DFT results

crystal, symmetry, case, method, remark, result, experimental value
Pb2SbTaO6, Pmm2, -, vdW-DF-cx, -, hole mass (harmonic mean over directions) 1.225 m_e, -
Sr3MnIrO6, #167, -, PBE+U, -, largest spin moment on one atom 4.510 μB, -
MgLa2O4, #139, -, PBE+rVV10L, -, electron effective mass 0.57 m_e, -
KScZr2O6, I-42m, -, DFT-PBEsol, doubtful, electron effective mass 1.99 m_e, -
ordered Hf0.25Zr0.25Ti0.5N, #12, -, DFT (r2SCAN), -, formation energy -1.90 eV/atom, -
tetragonal perovskite SrRuO3, #140, -, PET-OMat-S (machine-learned potential), -, energy relative to the Pnma structure 6.27 meV/atom, -
Ga5AlSb6, #156, -, PET-MAD-S 1.6 (machine-learned potential), -, volume 29.0 Å³/atom, -
Sr2GaAl2Ge, #25, -, PET-OMat-S (machine-learned potential), -, bulk modulus 44 GPa, -
MnMoGe2, #4, -, DFT-PBE, -, shortest distance from Ge to its first shell of neighbours 2.484 Å; longest distance from Ge to its first shell of neighbours 3.138 Å, -
CaZnF4, P4/mmm, -, DFT-PBE, -, lowest optical phonon at the zone centre (negative if imaginary) -53.18 cm⁻¹; mean electronic relative permittivity 2.532; long-wavelength refractive index (mean over directions) 1.591; birefringence (extraordinary less ordinary index) -0.006, "CaZnF4 (I41/a): refractive index 1.455 (at 589 nm, least principal value)"
In2GaAlSe6, P-6m2, -, DFT-PBEsol, -, lowest optical phonon at the zone centre (negative if imaginary) -117.5 cm⁻¹, -
hexagonal Gd2O3, #164, -, SCAN, -, calculated band gap 4.00 eV, Gd2O3 (Ia-3): band gap 5.4 eV (at an unstated temperature)
trigonal K1.5Na0.5SeO4, -, under uniaxial strain of -3% in the [1-100] direction, MACE-MPA-0 (machine-learned potential), -, "energy relative to the unstrained cell 2.147 meV/atom; uniaxial stress, positive in tension -1.376 GPa", -
TlInAsBr, #69, +3% (001) biaxial strain, PET-MAD-S 1.6 (machine-learned potential), -, volume 30.9 Å³/atom, -
ZrTaCN, #156, -1% (0001) biaxial strain, PET-OMAD-S (machine-learned potential), -, volume 11.2 Å³/atom, -
ordered Ga0.5Al0.5Sb0.25As0.75, #42, +1.8% [001]/[010] shear strain, WC, -, hole mass (harmonic mean over directions) 0.141 m_e, -
Si4GeC3, #215, under uniaxial strain of +1% in the [111] direction, DFT-PBE, -, "energy relative to the unstrained cell 1.034 meV/atom; uniaxial stress, positive in tension 2.962 GPa", -
Rh2AgCu3, #6, -, MACE-MPA-0 (machine-learned potential), -, volume 13.8 Å³/atom, -
Ge3HfTi2O9, P4mm, -, rVV10, -, lattice constant a 3.857 Å; lattice constant c 13.40 Å; density 5.300 g/cm³; mean distance to the nearest neighbour 1.975 Å, -
Sr3MgPtO6, #167, under uniaxial strain of -0.8% in the [1-100] direction, HSE06@PBE, -, calculated smallest direct gap 4.604 eV, -
ordered W0.5Mo0.5Al5, #149, -2% (10-10) biaxial strain, DFT-PBE, -, volume 15.0 Å³/atom, -
LaAlTa2O8, C2, -, DFT (r2SCAN), -, volume 13.1 Å³/atom, -
Pb3Se2Te, P-3m1, -, DFT-PBE, -, calculated smallest direct gap 0.579 eV, -
ordered Mg0.5Cd0.5GaAlO4, #44, under uniaxial strain of -2% in the [100] direction, DFT-PBEsol, -, volume 10.4 Å³/atom, -
ordered Zr0.5Ti0.5NbN2, #160, -, PET-OMat-S (machine-learned potential), -, bulk modulus 260 GPa, -
CuPt-ordered InAs0.5Sb0.5, #160, -, PET-OMAD-S (machine-learned potential), -, formation energy -0.11 eV/atom, -
AgLiTaNbO6, R3, -, PBE0@PBE, -, calculated band gap 5.00 eV, -
TaMoCSi, #160, -, DFT-PBEsol, -, formation energy -0.28 eV/atom, -
Al3NPAs, P3m1, +1% biaxial strain in the (0001) plane, PBEsol0, -, calculated band gap 0.73 eV, -
Cs2AgYF6, #225, -, SevenNet-l3i5 (machine-learned potential), -, longitudinal speed of sound in a polycrystal 3.369 km/s; transverse speed of sound in a polycrystal 1.572 km/s; elastic Debye temperature 191.8 K, -
ordered In0.5Ga0.5N, #156, -1.5% (0001) biaxial strain, DFT (LDA), -, lowest optical phonon at the zone centre (negative if imaginary) 103.9 cm⁻¹, -
W2SSe3, -, sheet, DFT-PBE, -, lattice constant a 3.278 Å; lattice constant b 11.70 Å; mean distance to the nearest neighbour 2.524 Å; height between the outermost atoms 3.838 Å; shortest distance from W to its first shell of neighbours 2.467 Å; longest distance from W to its first shell of neighbours 2.815 Å, -